[r2SCAN] MoTaCr2C4 in P2/m: volume = 9.9 Å³/atom
[HSE06] Ga12AuPtSr2 in I4/mmm, +3% equibiaxial strain in (100), other strain components zero: density of states within about 0.4 eV of the Fermi level = 0.259 states/eV per atom, energy relative to the unstrained cell = 16.94 meV/atom, mean in-plane stress, positive in tension = 4.107 GPa
[rev-vdW-DF2] Ni3S4 in R-3m: calculated band gap = 0.00 eV
[GW (G0W0 from LDA)] SrSnTeO6 in P312: calculated band gap = 5.02 eV
[r2SCAN] SrRuO3 in I4/mcm, +2.4% biaxial strain in the (100) plane: density of states within about 0.2 eV of the Fermi level = 0.277 states/eV per atom, spin polarisation near the Fermi level = -73.89 %, largest spin moment on one atom = 1.480 μB, mean in-plane stress, positive in tension = 6.911 GPa; vs measured: unstrained SrRuO3 (Pnma): ordered moment = 1.4 μB (for Ru, neutron powder diffraction)
[rVV10] L12 Pd3La in Pm-3m: density of states within about 0.4 eV of the Fermi level = 0.310 states/eV per atom
[PBEsol] Ti4InCN2 in P-6m2: formation energy = -1.27 eV/atom
[PBEsol] AlMg2LiSe4 in I-4: bulk modulus = 44 GPa
[SevenNet-0 (machine-learned potential)] Al2Bi2BaO7 in R32, uniaxial strain ∥ [0001]: -3%: volume = 18.1 Å³/atom
[HSE06+D3(BJ)] AuCl3 in P21/c, at 8 GPa: calculated smallest direct gap = 2.076 eV
[r2SCAN] Zn5Ag in Cmmm, under biaxial strain of +2.4% in the (001) plane (remark: doubtful): energy relative to the unstrained cell = 5.349 meV/atom
[HSE06] C4H7BrINS2 in Cc: volume = 16.7 Å³/atom; vs measured: volume = 14.56 Å³/atom (293 K, diffraction)
[HSE06] chalcopyrite zinc germanium arsenide, at 1 GPa: lattice constant a = 5.668 Å, lattice constant c = 11.16 Å, density = 5.335 g/cm³, mean distance to the nearest neighbour = 2.435 Å, shortest distance from Zn to its first shell of neighbours = 2.453 Å, longest distance from Zn to its first shell of neighbours = 2.453 Å; vs measured: ZnGeAs2 (chalcopyrite, I-42d) at ambient pressure: a = 5.67, c = 11.14 Å, density = 5.32 g/cm³
[r2SCAN+rVV10] NbW2S2Se4 in P3m1 (remark: doubtful: it includes the strain energy of another functional's geometry): formation energy = -0.81 eV/atom
[PET-OMat-S (machine-learned potential)] Co2Sn in P63/mmc: formation energy = 0.14 eV/atom
[r2SCAN] Cu6CaGe2 in P4/mmm: bulk modulus = 104 GPa